Calculated properties

Compound; Space group; System; Method; Remark; Result; observed
WNi7; I4/mmm, No. 139; -; vdW-DF-C09; -; volume 11 Å³ per atom; -
Sc4PtNi2Sn; R-3m, No. 166; on the lattice of Sc4PtNi2Ga; DFT-PBEsol; -; calculated band gap 0.0 eV; -
silver thioaluminate; P3m1, No. 156; +3% shear strain between [1-100] and [0001]; DFT (r2SCAN); doubtful; hole mass (harmonic mean over directions) 0.725 m_e; -
LaAuO3; Ama2, No. 40; -; optB88-vdW; -; volume 16 Å³ per atom; LaAuO3 (Pbcm): volume = 15.02 Å³/atom (diffraction)
FeCoNi3; R3m, No. 160; -; PET-OMat-S (machine-learned potential); -; energy of formation 0.0 eV per atom; -
Fe2Co7Pt3; Cm; -3% biaxial strain in the (001) plane, other dimensions held; hybrid DFT (HSE06); -; calculated band gap 0.0 eV; -
Sc5In3; I4/mmm, No. 139; -; MACE-MPA-0 (machine-learned potential); -; elastic Debye temperature 307.8 K; -
CuMnO2; P-1, No. 2; -; TPSSh; -; net moment 0.0 μB per atom; -
Y6SiC2I6; C2/m, No. 12; -; SevenNet-l3i5+D3(BJ) (machine-learned potential); -; energy of formation -1.3 eV per atom; -
Ir3Cd7; Im-3m; -; SevenNet-l3i5 (machine-learned potential); -; energy of formation 0.1 eV per atom; -
Ce2S2Te; P-3m1, No. 164; -; PET-OMat-S (machine-learned potential); without LO-TO splitting; top optical phonon 241 cm⁻¹; -
BaSr2O3; C2/c, No. 15; -; DFT-PBEsol; -; volume 18 Å³ per atom; -
SiI3At; Pmn2_1, No. 31; at 4 GPa; revTPSS; -; hole mass (harmonic mean over directions) 0.670 m_e; -
RuPdPt6Ge4; Pm, No. 6; -; SevenNet-0 (machine-learned potential); -; volume 16 Å³ per atom; -
NbW2Mo8; C2/m, No. 12; -2.4% biaxial strain in the (010) plane; DFT-PBEsol; -; volume 15 Å³ per atom; -
ZrTi3Si3Ge; Pm, No. 6; -; LAK; -; density of states within about 0.2 eV of the Fermi level 0.345 states/eV per atom; -
FeRu2Ga; Fm-3m, No. 225; at 6 GPa; v2-sregTM; -; net moment 0.8 μB per atom; -
C6H6S6; P2_1/c, No. 14; -; PBEsol+D3; -; mean electron mass 1.49 electron masses; -
MnPtS2; R-3m, No. 166; spins alternating (11-20) planes; DFT (r2SCAN); -; "density of states within about 0.4 eV of the Fermi level 0.621 states/eV per atom; largest spin moment on one atom 2.413 μB"; -
K2NiF4-type Sr2CrO4; -; spins up-up-down; hybrid DFT (HSE06); -; net moment 0.1 μB per atom; -
thallium antimony ditelluride; R3m, No. 160; -; PBE0; -; calculated smallest direct gap 1.163 eV; -
Tl4Se5Te; I4/m, No. 87; at 1.5 GPa; DFT (r2SCAN); -; density of states within about 0.2 eV of the Fermi level 0.504 states/eV per atom; -
TiRh2Al5; Cm, No. 8; -; TM; doubtful: it includes the strain energy of another functional's geometry; energy of formation -0.5 eV per atom; -
Mn4CuTe8; F-43m, No. 216; -; hybrid DFT (HSE06); -; net moment 1.0 μB per atom; -